Computed values

body-centered cubic elemental potassium
functional: PET-OMAD-S (machine-learned potential)
cell volume per atom: 70.6 Å3/atom
expt.: volume = 71.77 Å³/atom (66 K, diffraction)

HfIrO8Ru2 (space group Pmmm)
functional: PBE
cell volume per atom: 11.3 Å3/atom